Calculated properties

formula	symmetry	system	theory	remark	result	lab value
ordered Ba₀.₅Ca₀.₅NbO₃	P4/mmm	-4.5% biaxial strain in the (001) plane	DFT-PBEsol	doubtful	density of states within about 0.2 eV of the Fermi level 0.236 states/eV per atom	-
SnSiO4	P2	-0.8% biaxial strain in the (100) plane	PBE+D3(BJ)	-	volume 14 Å³/atom	-
Hf4Sn2SiGeO16	P-4m2	-1% uniaxial strain along [100]	PET-OMAD-S (machine-learned potential)	doubtful: the cells may differ in a second way, such as a distortion that only some of them made, so their differences needn't come from the stated change	energy relative to the unstrained cell 0.211 meV/atom; uniaxial stress, positive in tension -1.923 GPa	-
Ni2AgCu3	Pm	+1.2% biaxial strain in the (001) plane	LAK	-	density of states within about 0.2 eV of the Fermi level 0.593 states/eV per atom	-
Re1 S1 Te1	P6₃mc	-	PBE+D3(BJ)	-	volume 20 Å³/atom	Re1 S1 Te1 (F-43m): volume 21.11 Å³/atom (296 K, diffraction)
ordered GeSe₀.₅Te₀.₅	Cm	+2% biaxial strain in the (010) plane	DFT-PBEsol	-	energy relative to the unstrained cell 5.217 meV/atom; mean in-plane stress, positive in tension 1.723 GPa	-
β-silicon carbide	-	+1.2% uniaxial strain along [110]	DFT-r2SCAN	-	energy relative to the unstrained cell 2.196 meV/atom; uniaxial stress, positive in tension 5.713 GPa	-
scheelite-type NaO₄I	-	-	PBEsol+D3	without LO-TO splitting	top optical phonon 746 cm-1	highest zone-centre phonon 847.3 cm⁻¹ (powder, 293 K, Raman)
In2 N7 Sc5	Immm	-	PET-OMAD-S (machine-learned potential)	without LO-TO splitting	top optical phonon 633 cm-1	-
C1 Ca1 F1 K1 O3	P6̄m2	+1% biaxial strain in the (0001) plane	DFT-PBE	-	mean electron mass 0.61 m_e	-
MoSSe	-	sheet	GFN1-xTB (tight binding)	-	calculated band gap 1.2 eV	-
elpasolite cesium sodium yttrium chloride	-	-	GLLB-SC	-	mean electron mass 1.56 m_e	-
Al1 Bi6 Ga5	P3m1	-	DFT-PBEsol	-	volume 32 Å³/atom	-
Zr2MoN3	P-3m1	+2% biaxial strain in the (0001) plane	DFT-PBEsol	-	lattice constant a 3.244 Å; lattice constant c 7.435 Å; density 7.851 g/cm³; mean distance to the nearest neighbour 2.231 Å; shortest distance from Mo to its first shell of neighbours 2.206 Å; longest distance from Mo to its first shell of neighbours 2.206 Å	-
Hf1 S1 Se1	-	isolated sheet	DFT-PBE	-	ionization energy 5.8 eV	-
C1 Ge1 Si1 Sn1	P3m1	-	DFT-PBE	-	density of states within about 0.4 eV of the Fermi level 0.333 states/eV per atom	-
ordered CuCl₀.₅I₀.₅	Pmc2₁	-	SevenNet-l3i5 (machine-learned potential)	-	bulk modulus 44 GPa	-
thiospinel nickel cobalt sulfide	-	+0.75% biaxial strain in the (001) plane	CHGNet 0.3.0 (machine-learned potential)	-	volume 15 Å³/atom	-
Ta4NbN5	P-6m2	-	PET-OMat-S (machine-learned potential)	-	volume 11 Å³/atom	-
LuScO2I2	P4mm	-	DFT (LDA)	-	hole mass (harmonic mean over directions) 0.623 m_e	-
Fe4CoPt2Ni	R3m	-	MACE-MPA-0 (machine-learned potential)	-	elastic constant C11 289.3 GPa; elastic constant C12 182.5 GPa; elastic constant C13 127.3 GPa; elastic constant C33 347.4 GPa; elastic constant C44 -3.74 GPa	-
B1 Cl4 In1 S1	F4̄3m	-	DFT-PBEsol	-	calculated band gap 0.0 eV	-
Co2 Fe3 Mn1	P3̄m1	-1% biaxial strain in the (10-10) plane	DFT-PBEsol	-	volume 11 Å³/atom	-
VSe2	-	sheet	DFT-PBE	-	lowest optical phonon at the zone centre (negative if imaginary) 117.9 cm⁻¹	-